{"compound": "ordered GaP0.75As0.25", "space_group": "Cm, #8", "method": "PBEsol", "volume [Å³ per atom]": 21}
{"compound": "ordered Sn1.5Si0.5Pb", "space_group": "P3m1, #156", "method": "PBEsol", "volume [Å³ per atom]": 34}
{"compound": "Cu2AlGaO4", "space_group": "P-3m1, #164", "system": "(0001) plane strained biaxially by -3%", "method": "TPSS", "volume [Å³ per atom]": 10}
{"compound": "Ta4GeC3", "space_group": "P-43m, #215", "method": "r²SCAN", "volume [Å³ per atom]": 16}
{"compound": "LaYTi2O6", "space_group": "Fm-3m, #225", "method": "MACE-MPA-0 (machine-learned potential)", "volume [Å³ per atom]": 12}
{"compound": "cubic TaC", "system": "uniaxially strained by -3% along [111]", "method": "PBE", "volume [Å³ per atom]": 11, "expt.": "unstrained TaC (Fm-3m): volume 11.04 Å³/atom (diffraction)"}
{"compound": "Co2Au3In3", "space_group": "P3m1, #156", "system": "uniaxially strained by -3% along [0001]", "method": "LDA", "volume [Å³ per atom]": 19}
{"compound": "V3MoO6", "space_group": "R3, #146", "method": "PBE", "remark": "doubtful", "volume [Å³ per atom]": 10}
{"compound": "Cu2O", "space_group": "Pn-3m", "method": "PET-OMat-S (machine-learned potential)", "volume [Å³ per atom]": 13, "expt.": "volume 12.96 Å³/atom (diffraction)"}
{"compound": "Si3C", "space_group": "P-4m2, #115", "system": "(001) plane strained biaxially by +1.2%", "method": "GFN1-xTB (tight binding)", "volume [Å³ per atom]": 16}
{"compound": "MgO", "system": "(001) plane strained biaxially by -0.8%", "method": "PBE", "volume [Å³ per atom]": 9, "expt.": "unstrained MgO (Fm-3m): volume 9.44 Å³/atom (diffraction)"}
{"compound": "Mg2PtLi", "space_group": "P63/mmc, #194", "method": "LDA", "volume [Å³ per atom]": 17}